Task: estimate the SCAN+rVV10 result for BZO (BaZrO3) in R-3.
Answer: atomic volume 16.2 Å³ per atom
As measured, BaZrO3 (Pm-3m) has a volume of 14.73 Å³/atom (diffraction).